When WMoO6 [P21] (-3% isotropic strain within the (001) plane) is calculated with r²SCAN, the longest distance from W to its first shell of neighbours is 2.193 Å.

When CdHgSe2 [P-4m2] (+1% isotropic strain within the (001) plane) is calculated with Stillinger-Weber (force field), the lowest optical phonon at the zone centre (negative if imaginary) is 82.07 cm⁻¹.

We ran PBE+D3(BJ) on 3R-MoS2 [R3m] (2 GPa) and found that its lowest optical phonon at the zone centre (negative if imaginary) is 291.3 cm⁻¹.

When CoAg [R-3m] is calculated with PBE, the formation energy is 0.43 eV/atom.

In the lab, Nb2O5 (C2/c) shows a volume of 11.91 Å³/atom (diffraction). When Nb2O5 [I4/mmm] is calculated with PBEsol, the volume is 18.9 Å³/atom.

Experiment gives unstrained ZnSe (cubic, F-43m) an electron mass of 0.16 m_e. We ran LDA (VWN) on sphalerite ZnSe (under biaxial strain of +3.6% in the (001) plane, other dimensions fixed) and found that its electron effective mass is 0.07 m_e.

As measured, PtSe2 (P-3m1) has a volume of 20.18 Å³/atom (diffraction). When 1T-PtSe2 [P-3m1] is calculated with vdW-DF-cx, the volume is 20.8 Å³/atom.

We ran PBEsol on BaSrMo2O6 [P4/mmm] (-1% isotropic strain within the (110) plane) and found that its strain normal to the (110) plane is 0.827 %.

We ran LDA on AgHgSbS3 [Cc] and found that its electron effective mass is 0.59 m_e.

We ran PBE on an isolated sheet of Bi2Te2Se (in-plane strain: +2%, biaxial) and found that its electron effective mass is 0.09 m_e.

We ran HSE06 on an isolated sheet of Ti2S2Se and found that its calculated band gap is 0.00 eV.

We ran PET-OMat-S (machine-learned potential) on RuTa3O8 [Cmmm] and found that its bulk modulus is 229 GPa.

We ran LDA (VWN) on MnCo [P-6m2] (under uniaxial strain of +3% in the [0001] direction) and found that its calculated band gap is 0.00 eV.

We ran PET-MAD-S 1.6 (machine-learned potential) on W5Mo2 [I4/mmm] (+1.2% isotropic strain within the (001) plane) and found that its energy relative to the unstrained cell is 5.586 meV/atom and its mean in-plane stress, positive in tension is 4.662 GPa.

We ran PBE on SnSiO4 [Cmmm] (-3% isotropic strain within the (001) plane) and found that its energy relative to the unstrained cell is 23.65 meV/atom and its mean in-plane stress, positive in tension is -13.00 GPa.

When EuNb2O6 [P4/mmm] (under uniaxial strain of -2% in the [001] direction) is calculated with PBEsol, the lattice constant a is 3.938 Å, the lattice constant c is 7.766 Å, the density is 5.980 g/cm³, the mean distance to the nearest neighbour is 2.025 Å, the shortest distance from Nb to its first shell of neighbours is 1.887 Å and the longest distance from Nb to its first shell of neighbours is 1.996 Å.